DFT results

compound; symmetry; system; measured; functional; remark; result
Fe2PtCo; Pmmm; -; -; EAM (force field); -; lowest optical phonon at the zone centre (negative if imaginary) 86.80 cm⁻¹
Mg3Sn5O8; P4mm; -; -; HSEsol; -; calculated band gap 1.55 eV
GeSn3S7Se; P3m1; -; -; PBE+D3(BJ); -; "density 4.570 g/cm³; mean distance to the nearest neighbour 2.558 Å; lattice constant a 3.627 Å; lattice constant c 23.35 Å; mean distance from the Ge site to its 6 nearest neighbours 2.532 Å"
Pd3Nb2S8; Pbam; biaxially strained by -2.25% in the (001) plane, cell otherwise fixed; -; r2SCANh; -; calculated band gap 1.29 eV
titanium disulfide; P-3m1; ε = +2.4% along [1-100], all other strain components zero; -; GFN1-xTB (tight binding); "doubtful: it relaxed to a cell whose proportions differ from the given one's by over 8%; without LO-TO splitting"; top optical phonon 306 cm-1
YSc2AlN4; C2; (100) biaxial strain, ε = +0.75%; -; LDA; -; calculated smallest direct gap 0.233 eV
Ge4SSe3; Pm; +1.2% strain applied along the [100] axis; -; LDA; -; "energy relative to the unstrained cell 0.181 meV/atom; uniaxial stress, positive in tension 0.348 GPa"
CdZn3O4; Cm; -; -; vdW-DF2; -; volume 14.3 Å³/atom
CrFe2CoNi8; P4/mmm; -; -; MEAM (force field); -; "shear modulus (Hill average) 84.32 GPa; Young's modulus (Hill average) 219.9 GPa; elastic constant C11 266.2 GPa; elastic constant C12 142.3 GPa; elastic constant C13 149.9 GPa; elastic constant C33 266.1 GPa"
theta-CuGa2; -; (001) biaxial strain, ε = +4.5%; -; LDA; without LO-TO splitting; top optical phonon 246 cm-1
TaWAs2Cl2; P-6m2; -; -; PBE+D3(BJ); -; volume 18.4 Å³/atom
cobalt monoboride; Pnma; at 5 GPa; "CoB (Pnma): a = 5.25, b = 3.042, c = 3.956 Å (powder X-ray diffraction, on the paper's own axes); CoB (Pnma) at ambient pressure: density 7.25 g/cm³ (291 K)"; r²SCAN; -; "lattice constant a 5.084 Å; lattice constant b 3.031 Å; lattice constant c 3.870 Å; density 7.768 g/cm³; mean distance to the nearest neighbour 1.944 Å; shortest distance from B to its first shell of neighbours 1.831 Å"
scandium tantalate; P-4m2; -; -; BLYP; doubtful: it includes the strain energy of another functional's geometry; energy of formation -3.23 eV/atom
copper(II) sulfide; P4_2/mmc; (001) biaxial strain, ε = +1%; -; PBEsol; doubtful; mean in-plane stress, positive in tension 0.944 GPa
HfSSe; P63mc; at 1 GPa; -; r2SCAN+D3(BJ); -; "lattice constant a 3.568 Å; lattice constant c 12.46 Å; density 6.999 g/cm³; mean distance to the nearest neighbour 2.588 Å; mean distance from the Hf site to its 6 nearest neighbours 2.611 Å"
K2ClI; Amm2; -; -; rev-vdW-DF2; -; energy of formation -1.85 eV/atom